DFT results

PBEsol gives Mo<sub>2</sub>CrN<sub>3</sub> (R32) a N(E) within ~0.4 eV of E<sub>F</sub> of 0.627 states/eV per atom. LDA predicts that a (110)-oriented slab of CoFe (around 8 angstroms thick, outermost iron swapped out for aluminum) has a N(E) within ~0.2 eV of E<sub>F</sub> of 0.743 states/eV per atom, a spin polarization near the Fermi level of -18.93 % and a largest single-site spin moment (m<sub>max</sub>) of 2.553 μB. PBEsol gives the (010) surface of Ta2NbP3 (Amm2) (9.9 Å film) (remark: doubtful: the cells may differ in a second way, such as a distortion that only some of them made, so their differences needn't come from the stated change) a vacuum work function of 4.30 eV. PBEsol gives the (110) face of PdNiGeSi (Pmm2) (9.3-Å-thick slab) a surface energy γ of 0.90 J/m^2. rev-vdW-DF2 gives the (11-20) face of InGa<sub>4</sub>P<sub>3</sub>As<sub>2</sub> (R3m) (8.0-Å-thick slab) an IP of 5.18 eV. PBE gives a sheet of Bi4Sb2Se6Te3 (remark: doubtful: the cell and its end members may not have kept one structure) an enthalpy of mixing from the two-dimensional end members Bi<sub>2</sub>Se<sub>2</sub>Te and Sb<sub>2</sub>Se<sub>2</sub>Te of the same structure type of -1.805 meV/atom. PBE gives a neutral P vacancy (next to 3 Mo and 3 W) in TaWMo2P4 (Cm) (24-atom cell) an avg. 1NN radial relaxation around the defect (+ outward, − inward) of 0.028 Å and a greatest distance moved by any host atom of 0.072 Å. LDA gives the (11-20) face of Ga<sub>4</sub>AlAs<sub>5</sub> (Cm) (8.1-Å-thick slab) an electron affinity of 4.28 eV. PBE gives columbite-type tin dioxide an a-axis lattice constant of 4.789 Å, a b-axis lattice constant of 5.825 Å, a lattice parameter c of 5.305 Å, a ρ<sub>calc</sub> of 6.764 g/cc, a mean nearest-neighbour (NN) spacing of 2.064 Å and a mean nearest-neighbour (NN) distance of oxygen for a coordination number of 3 of 2.096 Å. When it is measured, a = 4.714, b = 5.727, c = 5.214 Å (powder, X-ray diffraction, on the paper's own axes). When SnO2 (tetragonal, P42/mnm) is measured, the density is 7 g/cm³. r²SCAN predicts that the (110) face of PdSn<sub>4</sub> (Ccce) (8.4-Å-thick slab) (remark: doubtful: it includes the strain energy of another functional's geometry) has a surface energy γ of 0.52 J/m^2. LAK predicts that a 2D form of MoW<sub>2</sub>Te<sub>6</sub> has a computed VBM–CBM gap of 1.34 eV. PBE predicts that the (11-20) face of Ni<sub>4</sub>InSb (P-6m2) (8.6-Å-thick slab) has a surface energy γ of 1.02 J/m^2. r²SCAN gives the (11-20) face of Al<sub>4</sub>PAs<sub>2</sub>Sb (P3m1) (4.1-Å-thick slab) an electron affinity of 3.66 eV. PBE predicts that ScNbInC (P-6m2) has a N(E) within ~0.4 eV of E<sub>F</sub> of 0.396 states/eV per atom. vdW-DF-cx gives hexagonal molybdenum ditelluride a hole effective mass (harmonic mean over directions) of 1.404 m_e. LDA predicts that Ni substituting for Co in FeCo2Pt (C2/m) (5.56% Ni) has an a-axis lattice constant of 8.325 Å, a b-axis lattice constant of 2.580 Å, a lattice parameter c of 4.396 Å, an average bond length at the dopant site (12 nearest neighbors) of 2.545 Å and a change in cell volume per atom of -0.021 %.